Computed values

PBE+D3(BJ) gives V2Sn2S7Se (space group P3m1) a magnetic moment of 0.17 μB per atom.

PBE+U predicts that K2Ta4Cr2O13 (space group C2/m) has a volume of 14.8 Å³ per atom.

PBEsol predicts that ZrTaCN (space group P4/mmm) has a formation energy of -1.24 eV per atom.

PBE predicts that GaAl2Sb3 (space group I-4m2) (uniaxial strain ε = -1% along [001]) has a hole mass (harmonic mean over directions) of 0.127 m_e, an energy relative to the unstrained cell of 0.504 meV/atom and a uniaxial stress, positive in tension of -0.555 GPa.

PBEsol predicts that B2 RuGa has a volume of 13.4 Å³ per atom. In experiments on it, the volume is 13.64 Å³/atom (diffraction).

PBE gives Ti2V2AlN3 (space group P63mc) (at 12 GPa) a density of states within about 0.4 eV of the Fermi level of 0.551 states/eV per atom.

r2SCAN gives K2Na2OCl2 (space group I4/mmm) an electron effective mass of 0.47 electron masses.

HSE06 gives SiGe5N8 (space group Pm) a computed smallest direct gap of 4.127 eV.